{"formula": "La2SiO5", "sg": "P2_1/c", "case": "Br at the O position (site 4 of 5), 1/40 substitution", "xc": "HSE", "lattice constant a [Å]": 9.479, "lattice constant b [Å]": 7.501, "lattice constant c [Å]": 7.115, "mean distance from the doped site to its nearest neighbour [Å]": 2.278, "change in volume per atom [%]": 1.740}
{"formula": "Ni2Ge", "sg": "P6_3/mmc", "case": "Sb at the Ge position, 1/12 substitution", "xc": "r²SCAN", "lattice constant a [Å]": 4.003, "lattice constant c [Å]": 5.058, "mean distance from the doped site to its 11 nearest neighbours [Å]": 2.578, "change in volume per atom [%]": 1.643}
{"formula": "MgV2O5", "sg": "Cmcm", "case": "Cd substituting for V, 12.5% Cd", "xc": "GGA-PBEsol", "lattice constant a [Å]": 3.600, "lattice constant b [Å]": 9.986, "lattice constant c [Å]": 11.16, "mean distance from the doped site to its nearest neighbour [Å]": 2.102, "change in volume per atom [%]": -0.950}
{"formula": "TaHf2S4Se2", "sg": "P-3m1", "xc": "r2SCAN+D3(BJ)", "lattice constant a [Å]": 3.581, "lattice constant c [Å]": 18.01}
{"formula": "In6As5Sb", "sg": "C2", "xc": "GGA-PBEsol", "lattice constant a [Å]": 6.142, "lattice constant b [Å]": 18.52, "lattice constant c [Å]": 6.167}
{"formula": "Sb2SSeTe", "sg": "P2_1/m", "xc": "HSE06+D3", "lattice constant a [Å]": 7.234, "lattice constant b [Å]": 4.051, "lattice constant c [Å]": 10.29, "density [g/cm³]": 5.481, "mean distance to the nearest neighbour [Å]": 2.661, "β of the conventional cell [°]": 104.3}
{"formula": "Fe2CaSi2", "sg": "I4/mmm", "xc": "r²SCAN", "lattice constant a [Å]": 3.851, "lattice constant c [Å]": 10.52, "density [g/cm³]": 4.428, "mean distance to the nearest neighbour [Å]": 2.496, "shortest distance between two atoms [Å]": 2.371, "lab value": "a = 3.939 Å (powder X-ray diffraction)"}
{"formula": "ordered Ta0.0625Nb0.9375", "sg": "Cmmm", "xc": "r²SCAN", "lattice constant a [Å]": 6.625, "lattice constant b [Å]": 9.309, "lattice constant c [Å]": 9.338}
{"formula": "ZrGe2N4", "sg": "R3m", "case": "Ga at the Ge position (3-fold site), 1/8 substitution", "xc": "r²SCAN", "lattice constant a [Å]": 6.054, "lattice constant c [Å]": 15.10, "mean distance from the doped site to its 3 nearest neighbours [Å]": 1.941, "change in volume per atom [%]": 0.178}
{"formula": "ZnCdMg2Se4", "sg": "Cm", "xc": "HSE", "lattice constant a [Å]": 7.258, "lattice constant b [Å]": 4.190, "lattice constant c [Å]": 13.96, "density [g/cm³]": 4.307, "mean distance to the nearest neighbour [Å]": 2.545, "mean distance from Cd to its 4 nearest neighbours [Å]": 2.633}
{"formula": "Ge5S2SeTe2", "sg": "Cm", "xc": "GGA-PBEsol", "lattice constant a [Å]": 28.78, "lattice constant b [Å]": 3.955, "lattice constant c [Å]": 4.135, "β of the conventional cell [°]": 95.13}
{"formula": "SnCdAsSb", "sg": "Cc", "xc": "r²SCAN", "lattice constant a [Å]": 8.994, "lattice constant b [Å]": 8.996, "lattice constant c [Å]": 7.641, "density [g/cm³]": 5.631, "mean distance to the nearest neighbour [Å]": 2.691, "β of the conventional cell [°]": 125.3}
{"formula": "alpha-MoNiO4", "case": "Zn at the Ni position (site 2 of 2), 1/4 substitution", "xc": "r²SCAN", "lattice constant a [Å]": 9.615, "lattice constant b [Å]": 8.782, "lattice constant c [Å]": 7.632, "mean distance from the doped site to its 6 nearest neighbours [Å]": 2.071, "change in volume per atom [%]": 1.001}
{"formula": "Mg2Sc3Cu", "sg": "P4/mmm", "case": "Ag substituting for Mg, 1 in 8", "xc": "r²SCAN", "lattice constant a [Å]": 3.285, "lattice constant c [Å]": 11.64, "mean distance from the doped site to its 12 nearest neighbours [Å]": 3.152, "change in volume per atom [%]": -2.120}
{"formula": "La2SeSTe4", "sg": "Amm2", "xc": "r2SCAN+D3(BJ)", "lattice constant a [Å]": 4.263, "lattice constant b [Å]": 4.300, "lattice constant c [Å]": 25.48, "density [g/cm³]": 6.394, "mean distance to the nearest neighbour [Å]": 2.992, "mean spacing of the layers [Å]": 12.74}
{"formula": "In2Pt3", "sg": "P6_3/mmc", "case": "Sr at the In position (site 1 of 3), 1/16 substitution", "xc": "r²SCAN", "lattice constant a [Å]": 5.615, "lattice constant c [Å]": 13.97, "mean distance from the doped site to its 6 nearest neighbours [Å]": 2.903, "change in volume per atom [%]": 1.168}
{"formula": "Sn4Pb4Se3Te5", "sg": "Cm", "xc": "r²SCAN", "lattice constant a [Å]": 15.45, "lattice constant b [Å]": 8.921, "lattice constant c [Å]": 7.854, "β of the conventional cell [°]": 109.4}
{"formula": "fergusonite NbLuO4", "sg": "C2/c", "case": "Ag at the Nb position, 1/4 substitution", "xc": "HSE", "lattice constant a [Å]": 6.840, "lattice constant b [Å]": 10.79, "lattice constant c [Å]": 5.017, "mean distance from the doped site to its 4 nearest neighbours [Å]": 1.972, "change in volume per atom [%]": -0.288}
{"formula": "rhombohedral CuLaO3", "case": "Ge at the Cu position, 1/8 substitution", "xc": "r²SCAN", "lattice constant a [Å]": 5.496, "lattice constant c [Å]": 13.22, "mean distance from the doped site to its 6 nearest neighbours [Å]": 1.889, "change in volume per atom [%]": 0.600}
{"formula": "Y4AsSe3", "sg": "I4/mmm", "case": "P at the Se position (site 1 of 2), 1/12 substitution", "xc": "r²SCAN", "lattice constant a [Å]": 5.767, "lattice constant c [Å]": 11.56, "mean distance from the doped site to its 6 nearest neighbours [Å]": 2.801, "change in volume per atom [%]": -0.292}
{"formula": "Mg3CdZn2O6", "sg": "Pmm2", "xc": "r²SCAN", "lattice constant a [Å]": 3.279, "lattice constant b [Å]": 3.282, "lattice constant c [Å]": 13.92}
{"formula": "ordered Sn0.5Ge0.5Te", "case": "Sb at the Te position (5-fold site) in a sheet, 1/18 substitution", "xc": "r²SCAN", "lattice constant a [Å]": 4.274, "lattice constant b [Å]": 4.685, "height between the outermost atoms [Å]": 3.217, "mean distance from the doped site to its 5 nearest neighbours [Å]": 3.009, "change in area per atom [%]": -2.184}
{"formula": "Ga2MgCa", "sg": "P4/mmm", "case": "Pb at the Ga position, 1/16 substitution", "xc": "r²SCAN", "lattice constant a [Å]": 3.495, "lattice constant c [Å]": 7.031, "mean distance from the doped site to its 13 nearest neighbours [Å]": 3.236, "change in volume per atom [%]": 2.203}
{"formula": "PbInClI2", "case": "Te at the I position in a sheet, 25% Te doping", "xc": "GGA-PBEsol", "lattice constant a [Å]": 4.478, "lattice constant b [Å]": 11.33, "height between the outermost atoms [Å]": 5.338, "mean distance from the doped site to its 3 nearest neighbours [Å]": 3.031, "change in area per atom [%]": 3.031}